* TiSi (Cmmm), -2% uniaxial strain along [001]: LDA density of states within about 0.2 eV of the Fermi energy 0.536 states/eV per atom, E(ε) − E(0) 3.690 meV per atom, tension-positive uniaxial stress -4.092 GPa
* rhombohedral As<sub>5</sub>GaIn<sub>6</sub>Sb<sub>2</sub> (R3m): PBE+D4 V/N 29.8 Å³/atom
* B2 CoFe (Pm-3m): PBEsol density of states within about 0.2 eV of the Fermi energy 0.739 states/eV per atom, mean carrier speed at the Fermi energy 3.873 10⁵ m/s, DOS spin polarization near E<sub>F</sub> -58.12 %, largest atomic spin magnetic moment 2.763 μB, ΔE relative to Pmm2 -47.84 meV per atom [experimental value: ordered moment 2.9 μB (for Fe, ordered alloy, neutron diffraction and magnetometer)]
* beta-Sn (I4<sub>1</sub>/amd): r2SCAN+D3(BJ) density of states within about 0.2 eV of the Fermi energy 0.434 states/eV per atom, mean carrier speed at the Fermi energy 13.53 10⁵ m/s
* trigonal ordered Ga<sub>0.5</sub>Al<sub>0.5</sub>P (P3m1), under an applied pressure of 4 GPa: PBEsol wavenumber of the lowest-lying optical phonon at the Brillouin zone centre (negative if imaginary) 64.34 1/cm
* Se (C2/m): PBE+D3 V/N 22.6 Å³/atom [experimental value: Se (P21/c): volume 29.81 Å³/atom (299 K, diffraction)]
* Ta3NbO10 (Pm), -3.6% biaxial strain in the (001) plane: PBE theoretical VBM–CBM gap 2.27 eV
* Zn2SSe (P3m1), P3m1 order with 25% unlike pairs: PBEsol theoretical VBM–CBM gap 1.38 eV
* hexagonal AlLaO<sub>3</sub> (P6<sub>3</sub>/mmc): HSEsol theoretical direct gap E<sub>g</sub>,dir 4.811 eV [experimental value: AlLaO3 (R-3c): band gap 5.6 eV (single crystal, optical measurement)]
* CdF<sub>2</sub>, two-dimensional crystal: PBE+D3 wavenumber of the lowest-lying optical phonon at the Brillouin zone centre (negative if imaginary) 232.6 1/cm
* tetragonal ordered Zr<sub>0.5</sub>Hf<sub>0.5</sub>O<sub>2</sub> (P-4m2), under an applied pressure of 6 GPa: PBE volume change -3.227 %
* KLaZrTiO6 (I-4): LAK theoretical VBM–CBM gap 3.26 eV